First-principles data

MACE-MPA-0 (machine-learned potential) predicts that SrInGe in Pnma (+1% uniaxial strain along [100]) has a volume of 28.0 Å³ per atom.
DFT-r2SCAN predicts that cubic PbHfO3 in Pm-3m (started as Pm-3m) has a volume of 14.1 Å³ per atom. In the lab, PbHfO3 (Pbam) shows a volume of 13.97 Å³/atom (diffraction).
PBEsol+D3(BJ) gives low quartz (SiO2) (-4.5% biaxial strain in the (0001) plane) a calculated VBM–CBM gap of 5.96 eV. As measured, unstrained SiO2 (α-quartz, P3121) has a band gap of 8.9 eV.
DFT-PBE predicts that SnSiO4 in C2 (+3% uniaxial strain along [001]) (remark: doubtful) has a directionally averaged hole effective mass (harmonic mean) of 6.022 m_0.
DFT-PBEsol gives CuCrS2 in R3m (+2% biaxial strain in the (0001) plane) a magnetization M of 0.75 μ_B/atom.
PBE+U predicts that Rb3MnF5 in P4/mbm has a magnetization M of 0.56 μ_B/atom.
DFT-PBEsol predicts that Zr3NbC4 in R-3m has a lattice parameter a of 3.260 Å, a c-axis lattice parameter of 31.98 Å, a ρ of 7.019 g/cm3, a mean nearest-neighbour (NN) spacing of 2.293 Å, a shortest Nb–X distance (X in the first shell) of 2.256 Å and a largest Nb–ligand distance in the first coordination shell of 2.256 Å.
DFT-PBE gives Mg2CdHgTe4 in Cm a directionally averaged hole effective mass (harmonic mean) of 0.233 m_0.
DFT-PBEsol predicts that Pb3SiGe4 in P3m1 has an electronic density of states near the Fermi level (within about 0.2 eV) of 0.157 states/eV per atom.
optB88-vdW gives RhAl3 in Pm-3m (remark: doubtful) an avg. Fermi velocity vF of 5.789 10⁵ m/s.
PET-OMat-S (machine-learned potential) predicts that Cd2PI in R3m (+2% uniaxial strain along [1-100]) has a strain energy Es of 1.752 meV per atom and a stress along the uniaxial loading direction (positive for tension) of 0.838 GPa.
PBE+D3(BJ) gives ordered W0.25Mo0.75S2 in Pmm2 (+3.6% shear strain between [100] and [010]) a calculated minimum direct band gap of 1.427 eV.
MACE-MPA-0 (machine-learned potential) predicts that NbRu3O8 in R-3 has a single-crystal elastic constant C44 of 113.7 GPa.
DFT-PBEsol predicts that CdHfBi2 in R-3m has a volume of 27.0 Å³ per atom.
DFT-PBEsol predicts that ordered In0.2Al0.8P in R3m (+1% uniaxial strain along [0001]) has a conduction-band effective mass of 0.33 m_0.
CHGNet 0.3.0+D3(BJ) (machine-learned potential) predicts that Zr2GeSiO8 in P3 (-1.5% uniaxial strain along [11-20]) has a strain energy Es of 0.529 meV per atom and a stress along the uniaxial loading direction (positive for tension) of -0.394 GPa.
DFT-PBE gives NaLiTa2O6 in Fm-3m a conduction-band effective mass of 0.40 m_0.
SevenNet-0 (machine-learned potential) gives Pt3Cu5 in P2/m (remark: without LO-TO splitting) a maximum zone-center phonon frequency (no LO-TO splitting) of 236 cm⁻¹.
PBE+U predicts that Cs4Rb2V2O7 in P21/c has a formation energy from the elements of -2.07 eV/atom.
PET-OMAD-S (machine-learned potential) gives Pt3CoSi4 in P21/m a volume of 14.0 Å³ per atom.
DFT (LDA) predicts that Mo2SeTe3 in P3m1 (+1.5% biaxial strain in the (0001) plane) (remark: doubtful) has a conduction-band effective mass of 0.79 m_0.
DFT-PBE predicts that MnFePtNi9 in P3m1 has a volume of 11.6 Å³ per atom.
r2SCAN+rVV10 predicts that Sn2GeSiO8 in P2 (remark: doubtful) has a directionally averaged hole effective mass (harmonic mean) of 2.156 m_0.
DFT-r2SCAN gives Ba2MnGaO5 in Ima2 a magnetization M of 0.44 μ_B/atom.